Calculated properties

Within PW91, Zr incorporated on the Ta sublattice in Ta2O5 (Cmmm) (25% Zr) is found to have a largest atomic spin magnetic moment of 0.196 μ_B.
Within PBE, GeSi5N8 (F-43m) is found to have a calculated largest E_g near the Fermi energy of 3.564 eV and a calculated HOMO-LUMO gap of 3.564 eV.
Within PBE+D2, NaCd (Pmmn) is found to have a D(E) averaged from about 0.2 eV below to about 0.2 eV above E_F of 0.388 states/eV per atom.
Within PBE, CrB-type SrSi (Cmcm) is found to have a formation energy from the elements of -0.47 eV per atom. Measurements on it find a formation enthalpy of -103.4 kJ/mol (powder, 298 K, Knudsen effusion mass spectrometry and weight loss).